First-principles data

Crystal, Space group, Case, Method, Remark, Result, experiment
Cs2SiCl5Br, I4mm, -, hybrid DFT (HSE06), -, calculated minimum direct band gap 4.334 eV; directional harmonic mean hole mass ⟨1/mh*⟩⁻¹ 1.813 mₑ, -
GeC, P6_3/mmc, -, DFT (LDA), -, calculated minimum direct band gap 0.559 eV, -
LaCuOS, P4/nmm, fixed LaCuOSe cell, GW (G₀W₀@HSE06), -, calculated minimum direct band gap 2.643 eV, "unstrained LaCuOS (ZrCuSiAs type, P4/nmm): band gap = 3.1 eV (direct)"
rutile-type ZrO2, P42/mnm, -, hybrid DFT (HSE06), -, calculated minimum direct band gap 5.284 eV; relative energy E_rel (reference: Pbcn structure) 15.43 meV atom⁻¹, "ZrO2 (monoclinic, P21/c): smallest direct gap = 5.3 eV (electron energy loss spectroscopy)"
Sr3Ta2O8, R-3m, uniaxial strain ∥ [1-100]: -2%, DFT-PBEsol, "doubtful: the cells may differ in a second way, such as a distortion that only some of them made, so their differences needn't come from the stated change", calculated minimum direct band gap 4.137 eV, -
CO2, Pbcn, -, GW (G₀W₀@HSE06), -, calculated minimum direct band gap 10.88 eV, -
CaPS3, R-3, uniaxial strain ∥ [1-100]: +4.5%, B1WC, -, calculated minimum direct band gap 3.848 eV, -
C20H10N2, P-1, under an applied pressure of 1.5 GPa, HSE06+D3(BJ), doubtful: the cell isn't fully relaxed, calculated minimum direct band gap 1.377 eV; directional harmonic mean hole mass ⟨1/mh*⟩⁻¹ 2.363 mₑ, -
C18H8N4O2, P2_1/c, under an applied pressure of 2 GPa, DFT (LDA), -, calculated minimum direct band gap 1.010 eV, -
TlRbLi2TeSe, Pm, ε_biax = +3% in the (001) plane, hybrid DFT (HSE06), -, calculated minimum direct band gap 2.226 eV, -
Pb4H6Cl10Si4, P-1, uniaxial strain ∥ [100]: -3.6%, GLLB-SC, -, calculated minimum direct band gap 3.364 eV, -
Zn6STe5, P3m1, -, DFT-PBEsol, -, calculated minimum direct band gap 0.498 eV, -
InAl4PAs4, R3m, -, HLE17, -, calculated minimum direct band gap 1.427 eV, -
Hg3WN4, I-42m, +1% uniaxial strain along [001], hybrid DFT (HSE06), -, calculated minimum direct band gap 1.525 eV, -
MgAl2O4, Cmce, -, DD-RSH-CAM, -, calculated minimum direct band gap 7.497 eV, -
ZnV2O2F8, C2/m, under an applied pressure of 1 GPa, rev-vdW-DF2, -, calculated minimum direct band gap 3.141 eV, -